DFT results

crystal & symmetry & method & formation energy [eV per atom] & observed \\
\hline
C15b MgCu4Sn & - & r2SCAN & -0.12 & - \\
SbTeI & C2/m & r2SCAN+rVV10 & -0.26 & formation enthalpy = -55.9 kJ/mol (at 298 K, by electromotive force measurements) \\
AgMgCdInTe4 & I-4 & r2SCAN+rVV10 & -0.54 & - \\
MgMn2Pd3 & Pmmm & r2SCAN & -0.58 & - \\
Zr5B3 & R-3m & r2SCAN & -0.56 & - \\
DyV8O12 & C2/c & r2SCAN+U & -2.53 & - \\
V14Mo31N48 & P-31m & r2SCAN & -0.79 & - \\
CuCl2 & P21/c & r2SCAN+U & -0.66 & CuCl2 (C2/m): formation enthalpy = -220.1 kJ/mol (298 K) \\
Mg2CoSe3 & Pmm2 & r2SCAN+rVV10 & -1.05 & - \\
HfTi7MnB18 & P6mm & r2SCAN & -1.02 & - \\
SrLa2CoO6 & Cmmm & r2SCAN+U & -2.84 & - \\
MoPt3P5 & P3m1 & r2SCAN+rVV10 & -0.39 & - \\